RPBE predicts that NaLiNb2O6 in R3 has an electron band mass of 1.44 m₀.
PET-OMat-S (machine-learned potential) gives Si₂CGe in No. 160 a cell volume per atom of 15 Å³ per atom.
AM05 predicts that Ge₂Si in No. 12 (biaxial ε∥ = +1%, (001) plane) (remark: without LO-TO splitting) has an ω_max(Γ) of 449 cm-1.
SevenNet-0 (machine-learned potential) predicts that intermetallic Mo₂Ga₅ in No. 127 ([100]–[001] shear strain: +1.8%) has a strain-induced change in total energy of -9.556 meV per atom and a shear stress of -0.214 GPa.
DFT-PBEsol predicts that intermetallic TaRu in No. 123 (starting from the P4/mmm structure) has a near-Fermi-level density of states (DOS, window half-width ≈ 0.2 eV) of 0.985 states/eV per atom and an average electron speed at the Fermi level of 4.978 10⁵ m/s.
DFT-PBE predicts that MoGeSi in Cmmm (+1.2% uniaxial strain along [001]) has a longest Si–neighbour distance in the first coordination sphere of 2.735 Å and a ⟨ε⊥⟩ of -0.162 %.
DFT-PBE gives titanium bismuth aluminum oxide (TiBiAl₂O₆) in No. 155 a ΔHf of -2.3 eV per atom.
DFT-PBEsol gives orthorhombic InS in Pnnm (at 3 GPa) a cell volume per atom of 21 Å³ per atom. As measured, InS (Pnnm) at ambient pressure has a volume of 23.29 Å³/atom (diffraction).
DFT-PBE gives GdInPb in P63/mmc (on the lattice of GdAgPb) a calculated energy gap of 0.0 eV.
DFT-PBEsol predicts that a sheet of PtSe2 (+1.2% uniaxial strain in its plane, at right angles to a shortest lattice vector) has an EA of 4.4 eV.
SevenNet-l3i5 (machine-learned potential) gives TiSiO₄ (titanium orthosilicate) in No. 30 a bulk modulus of 231 GPa.
PET-OMAD-S (machine-learned potential) gives ZrC (zirconium carbide) in No. 225 (in the TiC lattice) (remark: without LO-TO splitting) an ω_max(Γ) of 660 cm-1.
DFT-PBEsol predicts that a free-standing 2D crystal of zirconium vanadium tungsten telluride (Zr₂VWTe₈) (remark: not the ground state) has a near-Fermi-level density of states (DOS, window half-width ≈ 0.2 eV) of 0.610 states/eV per atom and a degree of spin polarisation around EF of 30.37 %.
PET-OMat-S (machine-learned potential) predicts that ordered SnS₀.₂Se₀.₄Te₀.₄ in No. 44 (biaxial ε∥ = +3%, (100) plane) has a cell volume per atom of 31 Å³ per atom.
DFT-PBE gives Ga5AlP6 in Cm a cell volume per atom of 21 Å³ per atom.
PET-OMat-S+D3(BJ) (machine-learned potential) gives AlB5As6 in Amm2 a ΔHf of 0.5 eV per atom.
MACE-MPA-0 (machine-learned potential) gives barium strontium tin oxide (BaSr₂Sn₃O₉) in No. 65 a polycrystalline shear modulus in the Voigt-Reuss-Hill approximation of 83.93 GPa, a Young's modulus E in the Hill approximation of 209.0 GPa, a Poisson's ratio (Hill) of 0.245, a longitudinal acoustic velocity (polycrystalline average) of 6.248 km/s, a S-wave velocity of the polycrystalline material of 3.631 km/s and a Debye temperature (elastic) of 496.1 K.
PET-OMat-S+D3(BJ) (machine-learned potential) predicts that Be₂SbI in No. 156 has a polycrystalline shear modulus in the Voigt-Reuss-Hill approximation of 19.59 GPa, a Young's modulus E in the Hill approximation of 48.16 GPa, an elastic stiffness coefficient c11 of 89.94 GPa, an elastic stiffness coefficient c12 of 45.72 GPa, an elastic stiffness coefficient c13 of 3.23 GPa and an elastic stiffness coefficient c33 of 33.76 GPa.
DFT-PBE predicts that tungsten chromium nitride (WCr₃N₄) in No. 187 (remark: doubtful) has a near-Fermi-level density of states (DOS, window half-width ≈ 0.2 eV) of 0.685 states/eV per atom.
WC predicts that intermetallic AuZn₃ in No. 221 (in the AuCu₃ lattice) has a near-Fermi-level density of states (DOS, window half-width ≈ 0.2 eV) of 0.202 states/eV per atom.
rigid-ion Morse (force field) predicts that ordered Mg₂Sn₀.₅Si₀.₅O₄ in No. 156 (uniaxial strain ∥ [0001]: +0.5%) has a strain-induced change in total energy of 0.205 meV per atom and a uniaxial stress (+ tensile, − compressive) of 1.118 GPa.
SevenNet-0 (machine-learned potential) predicts that hexagonal close-packed titanium has a polycrystalline shear modulus in the Voigt-Reuss-Hill approximation of 8.89 GPa, a Young's modulus E in the Hill approximation of 25.89 GPa, a ΔE vs. FCC of -0.63 meV per atom, a Poisson's ratio (Hill) of 0.456, a longitudinal acoustic velocity (polycrystalline average) of 4.925 km/s and a S-wave velocity of the polycrystalline material of 1.395 km/s. Experimentally, it has a shear modulus of 44 GPa (α (hcp), 293 K), a Young's modulus of 117 GPa (hcp), a Poisson's ratio of 0.31 (polycrystal, 298 K, typical value, isotropic), a longitudinal speed of sound of 5.99 km/s (298 K) and a transverse speed of sound of 3092 m/s (hcp, polycrystal).
PBE+D3(BJ)-ATM predicts that KSrCO3F in P-6m2 (+4.5% uniaxial strain along [0001]) has a strain-induced change in total energy of 8.262 meV per atom and a uniaxial stress (+ tensile, − compressive) of 3.362 GPa.
DFT-PBE gives titanium vanadium oxide (Ti₃VO₈) in No. 8 (biaxial ε∥ = -1%, (001) plane) a length of lattice vector a of 10.31 Å, a unit-cell parameter b of 3.779 Å, a c lattice constant of 7.646 Å, a density ρ of 3.873 g cm⁻³, a mean nearest-neighbour distance of 1.927 Å and a minimum distance from Ti to its nearest neighbors of 1.920 Å.